First-principles data

formula	symmetry	system	functional	computed Eg [eV]	measured
NiTaZn	P6_3/mmc	-	HSE06	0.00	-
KS3Sn	P-1	-	rev-vdW-DF2	1.42	-
Al2AsGa2N3	Cmm2	-	HSE06	0.27	-
YMnF6	Fm-3m	-	r2SCAN+SOC	0.00	-
cubic BaF2	Fm-3m	-0.8% biaxial strain in the (110) plane	evGW@r2SCAN	10.97	unstrained BaF2 (Fm-3m): band gap 10.6 eV
Ir5Pt3	P4/mmm	P = 7.5 GPa	r2SCAN+SOC	0.00	-
CdPbSe2	R-3m	+1% uniaxial deformation along [0001]	r²SCAN	0.73	-
SiP	R3m	-	HSE06+D3(BJ)	0.84	SiP (Cmc21): band gap 1.71 eV
SrMgZnAl2	I-4m2	on the lattice of SrMgZnGa2	HISS	0.00	-
Ta4Zr2C3	P31m	on the lattice of Ta4Nb2C3	LDA	0.00	-
Al4AsP2Sb	Amm2	-1.5% (001) biaxial strain	LDA	0.19	-
Ga2MgSe2Te2	C2	+2% (100) biaxial strain	DD-RSH-CAM	2.51	-